Computed values

| Formula | Symmetry | Case | Functional | Remark | Result | experiment |
|---|---|---|---|---|---|---|
| ordered Cd<sub>0.5</sub>Mg<sub>0.5</sub>Te | P3m1 | - | PBEsol | without LO-TO splitting | top optical phonon 245 cm-1 | - |
| InO<sub>6</sub>Sr<sub>2</sub>Ta | Fm-3m | - | MACE-MPA-0 (machine-learned potential) | - | volume 14.1 Å³/atom | volume 13.84 Å³/atom (diffraction) |
| erniggliite (As<sub>2</sub>S<sub>6</sub>SnTl<sub>2</sub>) | - | under biaxial strain of -1.2% in the (0001) plane | PET-OMAD-S (machine-learned potential) | - | volume 24.6 Å³/atom | unstrained As2S6SnTl2 (P-3): volume 25.17 Å³/atom (diffraction) |
| tetragonal thallium monosulfide | I4/mcm | - | PET-OMAD-S (machine-learned potential) | - | energy of formation -0.22 eV/atom | formation enthalpy -52.72 kJ/mol (298 K) |
| MgGeO2 | Amm2 | at 15 GPa | GLLB-SC | - | calculated band gap 1.85 eV | - |
| AgCuAl2 | P-3m1 | - | PET-MAD-S 1.6 (machine-learned potential) | - | volume 17.3 Å³/atom | - |
| dreyerite (BVO) | - | +2.4% strain along the [110] axis, no transverse cell relaxation | LDA | - | hole mass (harmonic mean over directions) 0.836 m_e; energy relative to the unstrained cell 3.322 meV/atom; uniaxial stress, positive in tension 3.084 GPa | - |
| rock-salt ScS | Fm-3m | - | PBE | without LO-TO splitting | top optical phonon 303 cm-1 | - |
| fluorite thoria | - | under biaxial strain of +1% in the (001) plane | r2SCAN | - | static permittivity 21.8 | unstrained ThO2 (Fm-3m): static permittivity 18.9 (298 K, at 300 kHz) |
| AgCdMnF6 | C2/c | - | PBE+U | - | largest spin moment on one atom 3.870 μB | - |
| C<sub>2</sub>SiTa | P3m1 | - | PBEsol | - | density of states within about 0.2 eV of the Fermi level 0.211 states/eV per atom | - |
| Mn<sub>3</sub>Si (trimanganese silicide) | I4/mmm | lattice fixed to that of Mn<sub>3</sub>Ga | PBEsol | - | mean distance to the nearest neighbour 2.549 Å; mean distance from the Si site to its 12 nearest neighbours 2.578 Å | - |
| α-AuF<sub>6</sub>O<sub>2</sub> | - | pressurized to 1.5 GPa | rev-vdW-DF2 | doubtful: the average over energy may be far from the value at the Fermi level itself, and can even change the other way | density of states within about 0.2 eV of the Fermi level 0.947 states/eV per atom | - |
| Pb3HfTi2O9 | P-3m1 | - | MACE-MPA-0 (machine-learned potential) | - | shear modulus (Hill average) 76.64 GPa; Young's modulus (Hill average) 191.7 GPa; elastic constant C11 246.1 GPa; elastic constant C12 87.12 GPa; elastic constant C13 69.36 GPa; elastic constant C33 214.8 GPa | - |
| AlLa<sub>3</sub>O<sub>9</sub>Ti<sub>2</sub> | P4/mmm | pressurized to 16 GPa | r2SCAN | - | density of states within about 0.4 eV of the Fermi level 0.252 states/eV per atom | - |
| In6Ga2Te3Se5 | Pm | -1% biaxial strain in the (001) plane | r2SCAN+D3(BJ) | - | calculated band gap 0.75 eV | - |
| ThSbSe | P4/nmm | - | PBEsol | - | energy of formation -1.30 eV/atom | - |
| Li4Cl3Br | C2/m | -2.4% biaxial strain in the (010) plane | PBE | - | calculated band gap 5.79 eV | - |
| Ba2YTaO6 | P4/mmm | -1% uniaxial strain along [110] | PBEsol | - | volume 14.9 Å³/atom | - |
| Ag<sub>3</sub>Al<sub>4</sub>Ni | R3 | - | PBE | - | energy of formation -0.14 eV/atom | - |
| GaO<sub>2</sub>Rb | Fd-3m | under biaxial strain of -1% in the (001) plane | LDA | - | mean electron mass 0.31 m_e | - |
| GaInSSe | - | 2D form | revPBE | - | mean in-plane Young's modulus of the sheet 55.63 N/m | - |
| ScGe2SbTe5 | P3m1 | - | LDA | - | calculated smallest direct gap 0.289 eV | - |
| ordered GeS<sub>0.5</sub>Se<sub>0.5</sub> | P2<sub>1</sub>/m | uniaxially strained by -1.5% along [010] | LDA | - | calculated band gap 0.53 eV | unstrained GeS0.5Se0.5 (alloy, Pnma): band gap 1.28 eV (optical absorption) |